Simulation summary

Q: What does PET-MAD-S 1.6 (machine-learned potential) give for SiO2 [P6522] (-0.75% uniaxial strain along [0001])?
A: The average volume per atom is 17.9 Å^3/atom.
Experimentally, unstrained SiO2 (P3221) has a volume of 12.56 Å³/atom (diffraction).

Q: What does DFT (r2SCAN) give for SnHfSi2O8 [Cmmm]?
A: The average volume per atom is 10.0 Å^3/atom.

Task: estimate the DFT (PBEsol) result for Li1 Mg7 [P6̄m2, hexagonal].
Answer: average volume per atom 21.9 Å^3/atom

Q: What does PW91 give for Cu6 Ga1 Pb1 [Pmm2, orthorhombic] (-3% strain applied along the [100] axis)?
A: The density of states N(E) averaged over approximately EF ± 0.2 eV is 0.286 states/eV per atom.

Task: estimate the DFT (PBE) result for Ag1 Al1 B4 C4 [P2/m, monoclinic] (-0.5% strain applied along the [001] axis).
Answer: distance from C to its farthest first-shell neighbor 1.644 Å and average strain perpendicular to the loading direction 0.112 %

Task: estimate the CHGNet 0.3.0+D3(BJ) (machine-learned potential) result for O2 Te1 Y2 [I4/mmm, tetragonal] (biaxially strained by -1% in the (001) plane).
Answer: average volume per atom 18.6 Å^3/atom

Q: What does DFT (PBEsol) give for La1 Mn1 Si2 [Cmcm, orthorhombic] (biaxially strained by -2% in the (100) plane)?
A: The density of states N(E) averaged over approximately EF ± 0.2 eV is 0.465 states/eV per atom, the spin polarisation in the vicinity of the Fermi level is -24.01 %, the maximum spin magnetic moment on a single atom is 1.783 μ_B, the strain energy is 9.342 meV atom⁻¹ and the average in-plane stress (tensile positive) is -4.169 GPa.
In experiments on unstrained La1 Mn1 Si2 (TbFeSi2 type, Cmcm), the ordered moment is 2.07 μB (for Mn, neutron diffraction).

Q: What does PET-MAD-S 1.6 (machine-learned potential) give for C2 Si1 Ta1 [P3m1, trigonal]?
A: The G_VRH is 95.01 GPa, the isotropic Young's modulus in the Voigt–Reuss–Hill (VRH) scheme is 247.7 GPa, the c11 is 357.0 GPa, the c12 is 91.16 GPa, the c13 is 161.7 GPa and the c33 is 356.6 GPa.

Q: What does PBE+D3 give for Ag2 Br1 Cl3 Na2 [Pmm2, orthorhombic]?
A: The me* is 0.34 m_0.

Task: estimate the SevenNet-l3i5 (machine-learned potential) result for Pd [Cmcm, orthorhombic].
Answer: average volume per atom 16.3 Å^3/atom
Experimentally, Pd (Fm-3m) has a volume of 14.75 Å³/atom (diffraction).

Q: What does DFT (r2SCAN) give for GaAl5P3As3 [P3m1] (+2% biaxial strain in the (0001) plane, other dimensions held)?
A: The avg. NN distance rNN is 2.422 Å, the shortest Al nearest-neighbour distance is 2.382 Å and the distance from Al to its farthest first-shell neighbor is 2.473 Å.

Q: What does GFN1-xTB (tight binding) give for 15R-SiC?
A: The computed Eg^dir is 3.112 eV.
Experiment gives SiC (cubic, F-43m) a smallest direct gap of 6.0 eV (300 K).

Task: estimate the DFT (PBE) result for Mg1 Nb3 [Pm3̄m, cubic].
Answer: density of states N(E) averaged over approximately EF ± 0.2 eV 1.348 states/eV per atom

Q: What does optB88-vdW give for a two-dimensional structure of Ga1 In1 S2?
A: The computed Eg^dir is 2.169 eV.

Q: What does PBE0@PBE give for O6 Si2 Sn1 [C2, monoclinic]?
A: The computed band-gap energy is 5.99 eV.

Task: estimate the DFT (PBEsol) result for Ca1 Hf1 Ni4 Si4 [C2/m, monoclinic] (+1% strain applied along the [100] axis).
Answer: average volume per atom 14.0 Å^3/atom